DFT results

Within optB88-vdW, MgGeN₂ (magnesium germanium nitride) in R3m, rhombohedral is found to have a ΔHf of -0.50 eV atom⁻¹.
MoTaW₂ in P4mm, tetragonal was studied in DFT-PBEsol, where its ΔHf equals -0.11 eV atom⁻¹.
ZrSiC2 in R3m was studied in DFT-r2SCAN, where its ΔHf equals -0.11 eV atom⁻¹.
MoRuNiAl in P4mm, tetragonal was studied in DFT-PBEsol, where its ΔHf equals -0.31 eV atom⁻¹.
Within DFT-r2SCAN, GaAl₂AsSb₂ in Cm, monoclinic (remark: doubtful: it includes the strain energy of another functional's geometry) is found to have a ΔHf of -0.34 eV atom⁻¹.
HfTi2N3 in I4/mmm was studied in DFT-r2SCAN, where its ΔHf equals -1.91 eV atom⁻¹.
zircon-type yttrium arsenate was studied in r²SCAN+rVV10 (remark: doubtful: it includes the strain energy of another functional's geometry), where its ΔHf equals -2.71 eV atom⁻¹.
Within DFT-PBEsol, NbGa3 in I4/mmm is found to have a ΔHf of -0.37 eV atom⁻¹.
Within DFT-r2SCAN, B2 ruthenium aluminide is found to have a ΔHf of -0.72 eV atom⁻¹. In the lab, RuAl (Pm-3m) shows a formation enthalpy of -124.1 kJ/mol (powder, direct synthesis calorimetry).
TaC (tantalum carbide) in P6̄2m, hexagonal was studied in DFT (LDA) (remark: doubtful: it includes the strain energy of another functional's geometry), where its ΔHf equals -0.14 eV atom⁻¹. As measured, TaC (Fm-3m) has a formation enthalpy of -0.73936 eV/atom (298.15 K).
V2CN in P-6m2 was studied in vdW-DF2, where its ΔHf equals -0.88 eV atom⁻¹.
orthorhombic osmium diboride was studied in DFT (LDA) (remark: doubtful: it includes the strain energy of another functional's geometry), where its ΔHf equals -0.22 eV atom⁻¹.